Calculated properties

Within r2SCAN, cobalt iron sulfide (Co3FeS8) in R-3 is found to have a mean atomic volume of 13.8 Å³ per atom.

LaRhSi in P4/nmm was studied in r2SCAN+rVV10, where its mean atomic volume equals 21.0 Å³ per atom.

Within r2SCAN+rVV10, Li7NdC2 in P4/mmm is found to have a mean atomic volume of 17.8 Å³ per atom.

K2CoPdF6 in Fm-3m was studied in r2SCAN+U, where its mean atomic volume equals 14.5 Å³ per atom.

Within PBE, Cl6 Lu4 S3 in P1 is found to have a mean atomic volume of 30.2 Å³ per atom.

Within r2SCAN, cesium copper nickel fluoride (CsCu2NiF9) in Cmmm is found to have a mean atomic volume of 13.5 Å³ per atom.

Within r2SCAN, sodium titanium tantalum oxide (NaTiTaO5) in P21/m is found to have a mean atomic volume of 13.7 Å³ per atom.

Cl1 F6 La1 Pb2 in R3m was studied in r2SCANh, where its mean atomic volume equals 17.4 Å³ per atom.

Within r2SCAN, rubidium sodium palladium hydride (RbNaPdH2) in P4/nmm is found to have a mean atomic volume of 19.1 Å³ per atom.

Within r2SCAN+U, tantalum vanadium fluoride (TaVF7) in Cmcm is found to have a mean atomic volume of 13.8 Å³ per atom.

Mn2Fe2NiIr3 intermetallic in P4mm was studied in r2SCAN, where its mean atomic volume equals 13.3 Å³ per atom.

Within r2SCAN+D4, molybdenum telluride (MoTe3) in Imm2 is found to have a mean atomic volume of 38.7 Å³ per atom.

In experiments on YF3 (Pnma), the volume is 11.96 Å³/atom (diffraction). Within r2SCAN+rVV10, YF3 in P63/mmc is found to have a mean atomic volume of 10.8 Å³ per atom.

Measurements on La5Pb3I (P63/mcm) find a volume of 31.68 Å³/atom (293 K, diffraction). lanthanum lead iodide (La5Pb3I) in P63/mcm was studied in PBE, where its mean atomic volume equals 33.8 Å³ per atom.

When Bi2 Ge1 Te4 (R-3m) is measured, the volume is 29.61 Å³/atom (diffraction). Within PBEsol, Bi2 Ge1 Te4 in R-3m is found to have a mean atomic volume of 31.3 Å³ per atom.

Within r2SCAN, BaBe2As2 in P-3m1 is found to have a mean atomic volume of 20.7 Å³ per atom.

Within PBEsol, Rh3CuGa2 intermetallic in P-3m1 is found to have a mean atomic volume of 13.1 Å³ per atom.

potassium yttrium platinum arsenide (KYPt2As2) in P63/mmc was studied in r2SCAN, where its mean atomic volume equals 23.2 Å³ per atom.

Within PBE, Cl1 Eu1 H1 O1 in P3m1 is found to have a mean atomic volume of 19.0 Å³ per atom.

Ni7B3 in P63mc was studied in PBE, where its mean atomic volume equals 9.2 Å³ per atom.

Within r2SCAN+U, Al1 B1 Co1 O4 in Imma is found to have a mean atomic volume of 8.0 Å³ per atom.

Within r2SCAN, lithium lead oxide (Li2Pb2O5) in P21/m is found to have a mean atomic volume of 13.3 Å³ per atom.

Within PBE, O7 Pb1 S2 in C2/c is found to have a mean atomic volume of 19.3 Å³ per atom.

strontium magnesium niobium oxide (Sr3MgNb2O9) in P-3c1 was studied in r2SCAN, where its mean atomic volume equals 12.8 Å³ per atom.

Within r2SCAN, lutetium iron germanide (LuFe4Ge2) in Pnnm (ISPIN = 1) is found to have a mean atomic volume of 13.3 Å³ per atom.

Within r2SCAN, As1 Mn1 O5 V1 in C2/c is found to have a mean atomic volume of 12.1 Å³ per atom.

(BrCl)(Cl2)(ICl3) in P1 was studied in rev-vdW-DF2, where its mean atomic volume equals 29.6 Å³ per atom.

I1 La1 Te1 in Pnma was studied in r2SCAN+rVV10, where its mean atomic volume equals 35.1 Å³ per atom.

Within optB86b-vdW, Cl6 Pd1 Te2 in P-1 is found to have a mean atomic volume of 28.6 Å³ per atom.

Within PBE, MgZrCl6 in P-31m is found to have a mean atomic volume of 27.9 Å³ per atom.

Within r2SCAN, YPd2Ga3 intermetallic in P6/mmm is found to have a mean atomic volume of 17.3 Å³ per atom.

Ba2SrCa4Hg intermetallic in P4/mmm was studied in r2SCAN, where its mean atomic volume equals 45.8 Å³ per atom.